Compound	Symmetry	Case	Functional	Result	measured
hexagonal rhenium trioxide	#182	Nb_{Re}, biaxial ε_∥ = +1.5% on (0001), doping level 1/6	PBEsol	lattice constant a 4.920 Å; lattice constant c 4.461 Å; mean distance from the doped site to its 6 nearest neighbours 1.972 Å; change in volume per atom 1.436 %	-
cubic Hg4Te3Se	#215	-	PET-MAD-S 1.6+D3(BJ) (machine-learned potential)	bulk modulus 42 GPa	-
zinc-blende gallium phosphide	-	(110) slab, film thickness 11.7 Å	r2SCAN	ionization energy 5.58 eV	ionisation energy 6.01 eV ((110) face)
orthorhombic lead tin fluoride	#20	Sb_{Sn}, 1 out of 4	PBEsol	lattice constant a 7.082 Å; lattice constant b 7.384 Å; lattice constant c 8.047 Å; change in volume per atom -0.444 %	-
cubic YSn3	-	(111) slab, film thickness 13.4 Å	PBE	work function 3.85 eV	-
hexagonal HfWN2	#187	(11-20) slab, film thickness 5.5 Å	PBE	density of states within about 0.2 eV of the Fermi level 0.199 states/eV per atom	-
SrMn2As2	P-3m1	neutral As vacancy, under -1.6% of biaxial strain in the (0001) plane (on the ordered crystal's own axes), 30-atom cell, from the pure elements	PBE	formation energy 3.44 eV	-
In4GaP2As3	Imm2	-	PET-MAD-S 1.6 (machine-learned potential)	volume 26.2 Å³ per atom	-
trigonal AuCuSn2	#164	(11-20) slab, film thickness 8.5 Å	PBEsol+D3	work function 4.42 eV	-
titanium carbide	-	(001)-cut slab, ~9 Å thick, outermost Ti replaced by Zr	PW91	work function 3.59 eV	-
orthorhombic WMoGeSi3	#38	(010) slab, film thickness 9.1 Å	r2SCAN	density of states within about 0.2 eV of the Fermi level 0.416 states/eV per atom	-
monoclinic SnGe3Si2N8	#6	Al_{Ge} (site 3 of 3), 1 out of 6	PBEsol	lattice constant a 7.925 Å; lattice constant b 3.072 Å; lattice constant c 8.058 Å; mean distance from the doped site to its 4 nearest neighbours 1.859 Å; change in volume per atom 0.471 %	-